* Hf2TaMoS4Se4 (space group C2/m): vdW-DF (remark: not the ground state; doubtful: it includes the strain energy of another functional's geometry) formation energy -1.14 eV/atom
* Y2ZnAl3 (space group P3m1): HSE (remark: doubtful: it includes the strain energy of another functional's geometry) formation energy -0.56 eV/atom
* ZrSn2S5Se (space group P3m1): rVV10 formation energy -0.86 eV/atom
* Mg2PbGeBi4 (space group I-4): SCAN+rVV10 formation energy 0.07 eV/atom
* HfSc₃Pd₂Au₆ (space group I4mm): GGA-PBEsol formation energy -0.82 eV/atom
* Ti₄NiAu (space group P4/mmm): GGA-PBEsol formation energy -0.34 eV/atom
* Pt2Si (space group I4/mmm): r²SCAN+rVV10 formation energy -0.76 eV/atom [lab value: formation enthalpy -190 kJ/mol, or -0.64 eV/atom (298.15 K, calorimetry)]
* HfNb2C3 (space group P-3m1): GGA-PBEsol formation energy -0.77 eV/atom
* Ir₂CuPtAl₄ (space group C222): r²SCAN formation energy -0.85 eV/atom
* W3MoN4 (space group Pm): PET-MAD-S 1.6 (machine-learned potential) formation energy -0.18 eV/atom
* LiTiRhSn (space group F4̄3m): GGA-PBEsol formation energy -0.70 eV/atom
* Pb₂Sn₂SeTe₃ (space group R3̄m): GGA-PBEsol formation energy -0.36 eV/atom
* InGa₃Al₃As₇ (space group R3m): DFT-LDA (remark: doubtful: it includes the strain energy of another functional's geometry) formation energy -0.37 eV/atom
* Co₃PtSi₈ (space group Pm3̄m): GGA-PBEsol formation energy -0.56 eV/atom
* Zr3Pt2LiZn3 (space group P-62m): r²SCAN+SOC formation energy -0.67 eV/atom
* NbSi₃CGe₃ (space group Amm2): HSE formation energy 0.32 eV/atom